DFT results

PbSnSeTe (P4/mmm, #123) (-2% isotropic strain within the (001) plane) was studied in PET-OMat-S (machine-learned potential), where its E_strain equals 9.686 meV atom⁻¹ and its average in-plane normal stress (+ tensile, − compressive) equals -2.582 GPa.

Within MACE-MPA-0+D3(BJ) (machine-learned potential), BiSbTe3 (P3m1, #156) (+4.5% strain applied along the [11-20] axis) is found to have an E_strain of 7.093 meV atom⁻¹ and a uniaxial stress σ (positive in tension) of 1.521 GPa.

Within HSE06@PBE, 3C-SiC (F-43m) (-1% biaxial strain in the (111) plane) is found to have a theoretical E_g (direct) of 5.707 eV. As measured, unstrained SiC (cubic, F-43m) has a smallest direct gap of 6.0 eV (300 K).

B3AlN4 (P3m1, #156) was studied in PBEsol, where its theoretical E_g (direct) equals 4.807 eV.

the yttrium palladium thallium oxide YPdTlO4 (I4mm, #107) was studied in r²SCAN (remark: doubtful: it includes the strain energy of another functional's geometry), where its formation enthalpy equals -1.68 eV/atom.

Within r2SCAN+rVV10, Cu2Sb2Se5 (P-3m1) is found to have a theoretical E_gap of 0.00 eV.

InAl2AsP2 (Cm, #8) was studied in r²SCAN (remark: doubtful), where its CBM effective mass equals 0.34 m_e.

the zinc indium aluminum oxide Zn2InAl3O8 (Cm, #8) (-1.5% isotropic strain within the (010) plane) was studied in PBE, where its mean atomic volume equals 10.6 Å³/atom.

Within PBEsol, BeGeP2 (I-42d, #122) (-1.5% strain applied along the [001] axis) (remark: without LO-TO splitting) is found to have a maximum zone-center phonon frequency (no LO-TO splitting) of 622 1/cm.

the lithium copper nitride Li2CuN (P3m1, #156) (uniaxial [11-20] strain of +4.5%, laterally clamped) was studied in PBE, where its electronic density of states near the Fermi level (within about 0.2 eV) equals 0.074 states/eV per atom, its E_strain equals 7.727 meV atom⁻¹ and its uniaxial stress σ (positive in tension) equals 4.432 GPa.

Within PBE+D3(BJ), Bi3SbS3Te3 (R3m, #160) (+1% strain applied along the [1-100] axis) is found to have a lattice parameter a of 4.189 Å, a unit cell dimension c of 57.20 Å, a density ρ of 7.081 g/cm^3, a mean nearest-neighbour distance of 2.911 Å, a minimum first-shell distance around Bi of 2.751 Å and a longest Bi–neighbour distance in the first coordination sphere of 3.218 Å.

Within r²SCAN, Ir6MoSi6 (P6/mmm) (remark: doubtful) is found to have a mean atomic volume of 14.5 Å³/atom.

Within PBE+U, the zinc iron gallium oxide Zn4FeGaO7 (P6_3/mmc, #194) is found to have a theoretical gap between occupied and unoccupied bands at the sampled k-points (may overestimate the band gap, reported as 0 below 0.1 eV) of 1.26 eV.

ordered Sc0.5In0.5N (C2/m, #12) (+2.25% [001]/[010] shear strain) was studied in HSEsol, where its theoretical E_gap equals 2.53 eV.

Ge2Ga2O5 (P-3m1) (at 1.5 GPa) was studied in rev-vdW-DF2, where its dilatation ΔV/V equals -1.982 %.

CrSb (P63/mmc) (at 7.5 GPa) was studied in MACE-MPA-0 (machine-learned potential), where its mean atomic volume equals 19.2 Å³/atom. When CrSb (P63/mmc) at ambient pressure is measured, the volume is 19.88 Å³/atom (diffraction).